Calculated properties

MS2 run on purple plague (AuAl2) [Fm-3m] finished: atomic volume = 18 Å³/atom; vs experiment: volume = 18.00 Å³/atom (diffraction)
GGA-PBEsol run on hexagonal GdCl₃ (gadolinium chloride) [P6₃/m, No. 176], +2% uniaxial deformation along [0001] finished: unit cell dimension a = 7.246 Å, unit-cell edge length c = 4.126 Å, density ρ = 4.666 g cm⁻³, mean nearest-neighbour distance = 2.811 Å, shortest bond length from Gd to its first coordination sphere = 2.811 Å, maximum first-shell bond length around gadolinium = 2.861 Å; vs experiment: unstrained GdCl3 (hexagonal, P63/m): a = 7.36, c = 4.11 Å, density = 4.52 g/cm³ (273 K)
GGA-PBEsol run on triclinic In₂YAlN₄ (indium yttrium aluminum nitride) [P1, No. 1] (remark: doubtful: it relaxed to a cell whose proportions differ from the given one's by over 8%) finished: atomic volume = 15 Å³/atom
GGA-PBEsol run on monoclinic LiMn₂O₃ (lithium manganese oxide) [C2/c, No. 15], biaxial ε_∥ = +2%, (100) plane (remark: not the ground state) finished: net magnetic moment μ = 1.3 μB per atom
SevenNet-l3i5+D3(BJ) (machine-learned potential) run on monoclinic MgCdZn₄O₆ (magnesium cadmium zinc oxide) [Cm, No. 8] finished: atomic volume = 13 Å³/atom
GGA-PBE run on rhombohedral GaAlO₃ (gallium aluminum oxide) [R3m, No. 160], lattice parameters set to InAlO₃ values finished: mean nearest-neighbour distance = 1.986 Å, average distance from the Ga site to its 6 nearest neighbors = 2.149 Å
EAM (force field) run on Al [Fm-3m], started as R-3m finished: shear modulus (VRH average) = 25.65 GPa, Young's modulus E in the Hill approximation = 69.05 GPa, structural energy difference ΔE relative to the hcp phase = -1.16 meV/atom; vs experiment: shear modulus = 26.1 GPa (293 K), Young's modulus = 69 GPa (bulk)
DFT-LDA run on rhombohedral ScIn₂GaO₆ (scandium indium gallium oxide) [R3, No. 146], biaxial ε_∥ = -1%, (0001) plane finished: atomic volume = 11 Å³/atom
GGA-PBE run on Li2AgAs [Cmcm], on the lattice of Li2AgSb (remark: without LO-TO splitting) finished: ω_max(Γ) = 299 cm^-1
SevenNet-0 (machine-learned potential) run on tetragonal Na₃Cl₂Br [I4/mmm, No. 139], biaxial ε_∥ = +3%, (110) plane finished: strain energy per atom = 5.822 meV/atom, direction-averaged in-plane stress σ_ip (positive for tension) = 1.173 GPa
DFT-LDA run on trigonal ZrS₂ (zirconium sulfide) [P3̄m1, No. 164] (remark: without LO-TO splitting) finished: ω_max(Γ) = 329 cm^-1; vs experiment: highest zone-centre phonon = 335 cm⁻¹ (Raman at room temperature)
GGA-PBE run on TaNb3CO3 [R3m], on the lattice of TaNb3CN3 finished: near-Fermi-level density of states (DOS, window half-width ≈ 0.2 eV) = 0.548 states/eV per atom
PET-OMat-S (machine-learned potential) run on In5Ga2P4As3 [R3m] finished: atomic volume = 26 Å³/atom
rev-vdW-DF2 run on hexagonal NbMoSe₂Te₂ [P6̄m2, No. 187], biaxial ε_∥ = -2%, (0001) plane finished: ε_zz (z normal to the (0001) plane) = 1.859 %
GGA-PBE run on h-BN-type MgO, +0.75% uniaxial deformation along [0001] finished: computed energy gap = 3.3 eV; vs experiment: unstrained MgO (rocksalt, Fm-3m): band gap = 7.67 eV (direct)
GGA-PBEsol run on rhombohedral ZnBiF₆ (zinc bismuth fluoride) [R3̄, No. 148], -1.2% uniaxial deformation along [0001] finished: unit cell dimension a = 5.616 Å, unit-cell edge length c = 14.17 Å, density ρ = 4.997 g cm⁻³, mean nearest-neighbour distance = 2.011 Å, shortest bond length from F to its first coordination sphere = 1.991 Å, maximum first-shell bond length around fluorine = 2.151 Å